DFT results

Lu4AsTe3 [Cmmm] by PET-OMAD-S (machine-learned potential) => shear modulus (VRH average) 18.58 GPa, Young's modulus (Voigt–Reuss–Hill average) 50.30 GPa, Poisson's ratio (Voigt–Reuss–Hill average) 0.353, speed of sound (longitudinal, polycrystalline) 2.983 km/s, vt (polycrystal) 1.421 km/s, Debye temperature ΘD from the average sound velocity 160.4 K
LuY2Fe9 [R-3m] by r2SCAN => computed band gap 0.0 eV
Co2Al3 [P-3m1], -2% equibiaxial strain in (11-20) by MEAM (force field) => energy difference ΔE with respect to the unstrained lattice 10.71 meV/atom, average in-plane stress (tensile positive) -6.609 GPa
KCdCO3F [P-6m2], under an applied pressure of 1.5 GPa by r2SCAN => computed minimum direct band gap 2.732 eV; vs experimental value: KCdCO3F (P-6m2) at ambient pressure: optical gap = 5.11 eV (powder, diffuse reflectance)
F [I4/m] by rev-vdW-DF2 => conduction-band effective mass 2.99 m0
ordered CsBaP0.5As0.5 [P4mm] by B1WC => computed minimum direct band gap 1.734 eV
gamma-Ge3N4 [Fd-3m], -0.8% biaxial strain in the (110) plane by r2SCAN50 => onset of the high-absorption region (α ≥ 10/μm) 7.473 eV, reflectance R at λ = 589 nm 13.23 %, refractive index n (λ = 589 nm) 2.143, optical constant k at λ = 589 nm 0.000, refractive index n (λ = 193 nm) 2.463, optical constant k at λ = 193 nm 0.002; vs experimental value: unstrained Ge3N4 (Fd-3m): refractive index = 2.4 (Brillouin scattering combined with laser ultrasonics)
LaOsAl4 [Pmma] by PET-OMat-S (machine-learned potential) => volume per atom 20 Å3/atom
CSe2 [P42/mnm], under an applied pressure of 4 GPa by SOGGA11-X => computed band gap 3.7 eV
Ti6IrCo [I4/mmm] by GAM => net spin moment 0.1 μB/atom
Pt2Si [I4/mmm], uniaxially strained by +1% along [110] by PBEsol => N(E) within ~0.2 eV of EF 0.264 states/eV per atom, average Fermi velocity 9.905 10⁵ m/s, energy difference ΔE with respect to the unstrained lattice 1.626 meV/atom, uniaxial tensile stress (negative in compression) 3.310 GPa
ordered Sn0.25Ge0.5Si0.25O2 [Cmmm], uniaxial strain ∥ [010]: +1.6%, transverse dimensions constant by MACE-MPA-0 (machine-learned potential) => energy difference ΔE with respect to the unstrained lattice 3.182 meV/atom, uniaxial tensile stress (negative in compression) 6.262 GPa
Mn6Fe3Co2Ni [Cc] by PBEsol => N(E) within ~0.4 eV of EF 1.322 states/eV per atom, energy relative to the Cm ordering with 67% unlike pairs 0.421 meV/atom
ordered AgTe0.25Se0.25S1.5 [P1] by LDA (remark: doubtful: it includes the strain energy of another functional's geometry) => E_f 0.0 eV/atom
Mg2Pt2ZnIn [P-4m2] by MACE-MPA-0 (machine-learned potential) (remark: without LO-TO splitting) => maximum zone-center phonon frequency (no LO-TO splitting) 249 cm-1
SnSe [P21/m], -3% uniaxial strain along [100], other dimensions held by rVV10 => computed minimum direct band gap 0.413 eV; vs experimental value: unstrained SnSe (orthorhombic (GeS-type, Pnma)): smallest direct gap = 1.07 eV (single crystal, 20 K, photoreflectance)